Task: estimate the DFT (r2SCAN) result for Sc4Co3Ru (P4/mmm).
Answer: D$_{calc}$ 6.03 g/cm3, energy relative to competing phases 4 meV atom⁻¹, cohesive energy 4.93 eV/atom and density of states at the Fermi energy 0.36 per eV per atom

Task: estimate the r²SCAN+rVV10 result for MgFeGe (P4/nmm).
Answer: ΔE$_f$ -0.17 eV/atom

Q: What does r²SCAN+U+rVV10 give for schafarzikite-type NiSb$_2$O$_4$?
A: The calculated E$_g$^dir is 2.32 eV and the calculated E$_g$ (with SOC) is 2.30 eV.

Task: estimate the DFT (r2SCAN) result for a Sc$_2$ZrCo$_9$(11$\bar{2}$6) slab (R$\bar{3}$m).
Answer: electron work function 4.08 eV

Task: estimate the DFT (r2SCAN) result for V$_5$C$_2$ (C2/m).
Answer: ΔE$_f$ -0.43 eV/atom

Q: What does DFT-PBEsol give for CaAuP (P6$_3$/mmc) (wavelength: 633, thickness: 10)?
A: The lowest plasma energy ħω_p over all polarisations is 1.03 eV, the ratio of the second-largest to the largest principal plasma energy is 1, the reflectance at 633 nm is 50 %, the quasi-static Q$_{LSPR}$ (−ε$_1$/ε$_2$) at 633 nm is 0.00, the L* colour parameter is 74 and the redness (a*) is 2.

Task: estimate the Boltzmann equation in r²SCAN, with I's mass set to 79.9 result for Na$_3$OI (Pm$\bar{3}$m) (temperature: 300, mass of: I, mass: 79.9).
Answer: r2SCAN Boltzmann-transport lattice thermal conductivity κ$_{lat}$ at 300 K, averaged over x, y and z, with the mass of one element artificially changed 2.76 W/(m K), largest eigenvalue of κ$_{lat}$ (r2SCAN, phonon BTE, T = 300 K, one element's mass altered) 2.76 W/(m K), lowest directional κ$_L$ at 300 K (r2SCAN, phonon BTE, mass of one element altered) 2.76 W/(m K), r2SCAN-BTE phonon thermal conductivity anisotropy factor (highest/lowest direction) at 300 K after changing the atomic mass of one element 1.00, mean phonon thermal conductivity of the isotopically pure crystal at 300 K from the Boltzmann transport equation in r2SCAN, with the mass of one element altered 2.76 W/(m K) and average phonon linewidth-to-frequency ratio at 300 K from the r2SCAN Boltzmann transport equation with the mass of one element modified 3.25 %

Q: What does r²SCAN+U give for Dy$_2$VO$_5$ (P2$_1$/c) (remark: without LO-TO splitting)?
A: The highest Γ-point phonon frequency is 821 cm-1.

Q: What does DFT (r2SCAN) give for K$_2$LiGaF$_6$ (Fm$\bar{3}$m)?
A: The G is 31 GPa and the modulus of elasticity in tension is 79 GPa.

Q: What does r²SCAN+rVV10 give for BaSn$_3$S$_4$ (Pm)?
A: The D$_{calc}$ is 4.89 g/cm3, the energy relative to competing phases is 43 meV atom⁻¹ and the cohesive energy is 4.11 eV/atom.

Q: What does hybrid DFT (HSE06) give for Mg$_4$ZnSe$_5$ (R3m)?
A: The calculated E$_g$^dir is 3.05 eV and the calculated E$_g$ (with SOC) is 2.92 eV.

Q: What does HSE06 with spin-orbit coupling give for alpha-zinc diphosphide (P4$_3$2$_1$2)?
A: The HSE06 spin-splitting energy ΔE at the CBM is 0.000 meV, the HSE06+SOC band gap is 2.12 eV, the VB-edge spin splitting Δ$_v$ from HSE06 is 13 meV, the coefficient of the k-linear term in the conduction-band-edge spin splitting calculated with HSE06 is 0.02 eV Å, the offset of the smallest direct gap above the band gap from the HSE06 hybrid functional with spin-orbit interaction is 0.13 eV and the HSE06 VBM valley splitting is 13 meV.
Measurements on it find a band gap of 2.22 eV (roughly, an indirect gap, at 4.2 K, by optical absorption, on a single crystal).

Task: estimate the DFT (r2SCAN) result for a Ni$_3$Cu$_{13}$(011) slab (Amm2) (non-spin-polarized).
Answer: surface energy per unit area 1.83 J m-2

Q: What does DFT (r2SCAN) give for Mg2B2O5 (P21/c)?
A: The G is 66 GPa and the modulus of elasticity in tension is 168 GPa.
When Mg2B2O5 (phase not stated) is measured, the Young's modulus is 264.6 GPa (single crystal, whiskers, presumably along whisker axis).

Task: estimate the hybrid DFT (HSE06) result for cobalt sulfate (Cmcm).
Answer: κ-weighted median phonon MFP (HSE06, BTE, 300 K) 11.1 nm and 4ph share of the total scattering rate of heat-carrying phonons at 300 K (HSE06 phonon BTE) 11.2 %

Task: estimate the the bands' velocities (r²SCAN, with PBEsol's spin-orbit correction) result for Hf$_5$Al$_2$C$_3$ (R$\bar{3}$m).
Answer: ħω_p (r2SCAN, incl. any SOC correction) 3.76 eV

Q: What does r²SCAN+U give for alpha-Cu3V2O8 (P-1)?
A: The maximum local magnetic moment is 0.67 Bohr magnetons, the saturation magnetic polarisation J$_s$ is 0.00 T and the E(lowest non-FM order) − E(FM) is -10 meV per magnetic atom.

Task: estimate the r²SCAN+U result for Ni$_{34}$Mn$_3$O$_{40}$ (I4/mmm).
Answer: average volume per atom 9.4 Å^3/atom

Q: What does G₀W₀@r²SCAN give for Tc$_2$Si (Pnma) (start: r²SCAN)?
A: The excited-electron lifetime at 2 eV from one-shot GW is 4.6 fs, the hot-electron inelastic mean free path at 2 eV calculated with G0W0 is 1.1 nm, the hot-hole lifetime at 2 eV (G0W0) is 3.9 fs, the G0W0 hole inelastic mean free path at 2 eV is 1.0 nm and the hot-electron inelastic mean free path at 5 eV calculated with G0W0 is 0.8 nm.

Q: What does DFT (r2SCAN) give for kesterite-type ZnAg₂GeS₄?
A: The r2SCAN-BTE κ$_l$ ∥ a at 300 K is 0.81 W/(m K), the b-axis lattice thermal conductivity at 300 K from the Boltzmann transport equation with r2SCAN is 0.81 W/(m K), the r2SCAN BTE lattice thermal conductivity along c at 300 K is 0.66 W/(m K), the κ-weighted median phonon MFP (r2SCAN, BTE, 300 K) is 8.4 nm, the directionally averaged lattice thermal conductivity κ$_l$ at 300 K for a monoisotopic composition (Peierls–Boltzmann equation, r2SCAN) is 0.76 W/(m K) and the Γ$_{4ph}$/Γ$_{total}$ of heat-carrying phonons at 300 K (r2SCAN, BTE) is 31.7 %.

Task: estimate the DFT (r2SCAN) result for CuGa$_3$P$_2$Se$_2$ (P$\bar{4}$m2).
Answer: ΔE$_f$ -0.54 eV/atom

Task: estimate the hybrid DFT (HSE06) result for AgIn$_5$Te$_8$ (P$\bar{4}$2m).
Answer: lattice thermal conductivity along the most conductive direction at 300 K from the Boltzmann transport equation with HSE06 2.47 W/(m K)

Task: estimate the DFT (r2SCAN) result for SrPtZn (Pnma).
Answer: ΔE$_f$ -0.78 eV/atom

Q: What does DFT (r2SCAN) give for ZnTiNb$_2$O$_8$ (P2)?
A: The D$_{calc}$ is 5.35 g/cm3, the energy relative to competing phases is 23 meV atom⁻¹ and the cohesive energy is 6.28 eV/atom.

Q: What does hybrid DFT (HSE06) give for AgCNTe (R3m)?
A: The ΔE$_f$ is 0.35 eV/atom.

Task: estimate the HSE06, without spin-orbit coupling result for two-layer pseudowollastonite (calcium metasilicate) (C2/c).
Answer: calculated bandgap of the photodiode absorber 6.54 eV

Task: estimate the r²SCANh result for BiGa2S4 (P4/nnc).
Answer: magnetic moment per atom 0.00 μ_B/atom

Task: estimate the r²SCAN, intrinsic part, bands filled at 300 K result for Sr3Zn3Al2 (Cmcm).
Answer: SHC for spin along the spin-current direction (r2SCAN) 43 ħ/e S/cm and spin Hall conductivity σ$_{SH}$ from the r2SCAN meta-GGA 26 ħ/e S/cm

Q: What does DFT (r2SCAN) give for Ti$_6$Sn$_2$N (P$\bar{3}$m1)?
A: The width of the hyperbolic energy window is 0.00 eV, the chroma √(a*² + b*²) is 3, the L* colour parameter is 73.8, the redness (a*) is 1, the b* value is 3 and the lowest plasma energy ħω_p over all polarisations is 1.32 eV.

Task: estimate the r²SCAN+U result for an alpha-magnesium orthogermanate(121) slab (remark: perhaps lowered by a distortion).
Answer: surface energy per unit area 1.36 J m-2

Task: estimate the DFT (r2SCAN) result for Nd3Ta2N6 (I4/mmm) (no spin).
Answer: D$_{calc}$ 9.05 g/cm3 and density of states at the Fermi energy 0.125 per eV per atom

Task: estimate the ensemble Monte Carlo (on r²SCAN's valleys corrected by HSE06, with an input set by hand) result for MgZn2Se3 (Cc) (bands: hse06, direction: fastest, kelvin: 300, field: 100, length: 50, height: 0.9) (remark: with an input chosen by hand).
Answer: peak electron drift velocity 1.76 10⁷ cm/s, applied field needed to bring electrons to 90% of their highest drift velocity 33 kV/cm, field strength at which the electron drift velocity v$_d$ peaks 43 kV/cm, electron velocity roll-off from the peak field E$_p$ to 2E_p 34 %, electron drift velocity at 100 kV/cm 1.06 10⁷ cm/s and mean electron energy ⟨E⟩ (F = 100 kV/cm) 0.834 eV